Calculated properties

zirconium titanium silicide ZrTiSi (I4/mmm); r2SCAN+rVV10; maximum on-site magnetic moment: 0.67 μ_B; magnetic polarization J: 0.00 T; absolute value of the spin polarization at E_F: 0.0 %; energy of the lowest non-ferromagnetic order relative to the ferromagnetic state: -9.1 meV per magnetic atom
cesium lithium vanadium oxide Cs2LiVO4 (Cmc21); r2SCAN; separation between the self-trapped electron level and the bottom of the conduction band: 1.93 eV; electron self-trapping energy: 0.86 eV; electron polaron hopping barrier: 0.31 eV
Tl2TeCl6 (Fm-3m); r2SCAN+rVV10; theoretical band gap: 2.59 eV
iridium germanide Ir3Ge7 (Im-3m), (111) facet; r2SCAN; vacuum work function: 4.41 eV
MoSe2, doped with 10^19.78 cm⁻³ Nb, grown at 1100 °C with anion share 0.7; VASP (PBEsol); log10 of the hole concentration in cm⁻³: 19.78; acceptor level above the valence band maximum: 0.0840 eV; log10 of the solubility limit in cm⁻³: 21.17; thermodynamic supersaturation: -0.813 eV
K5Li15Si5O19(O2) (P1); r2SCAN; heat of formation: -2.40 eV/atom
cesium tantalum selenide CsTaSe3 (Cmc21); r2SCAN; calculated density: 5.74 g/cc; signed distance to the hull of all other phases (positive above): -41 meV/atom; cohesive energy (E_coh): 4.42 eV/atom
SrTh3Ni4 intermetallic (Pmmn); r2SCAN+rVV10; calculated density: 9.35 g/cc; signed distance to the hull of all other phases (positive above): 68 meV/atom; cohesive energy (E_coh): 5.38 eV/atom; DOS at E_F: 0.70 per eV per atom
Ba2PtAu (Amm2); PBE; net spin moment: 0.00 μB/atom
H on Si(111) at +2% strain; PBEsol; energy of grafting: 0.000 eV per site
Ca defect in Ga28In8N36 (layer thickness 10 nm); HSE06 multiphonon and radiative capture coefficients in Shockley-Read-Hall statistics; log10 of the Shockley–Read–Hall lifetime: -4.17 s
CsAu2Sn2 (P-3m1), (0001) surface; r2SCAN; surface energy γ: 0.18 J/m²
LaB4N5 (P21); r2SCAN+rVV10; heat of formation: -1.44 eV/atom
strontium iron oxide Sr3Fe2O5 (Immm); r2SCAN+U; maximum on-site magnetic moment: 3.37 μ_B; magnetic polarization J: 0.00 T; energy of the lowest non-ferromagnetic order relative to the ferromagnetic state: -105 meV per magnetic atom; vs experimental value: ordered moment = 2.76 μB (for Fe, at 1.4 K, by neutron diffraction, on a powder)
barium cadmium zinc oxide Ba5Cd4Zn6O15 (Immm); r2SCAN; net spin moment: 0.00 μB/atom
Be-doped GaAs (10^19 cm⁻³) grown at 875 °C with an anion share of 0.6; VASP (PBEsol with hybrid band edges) (remark: in holes, at the solubility limit); log10 of the doping limit per cubic centimeter: 20.17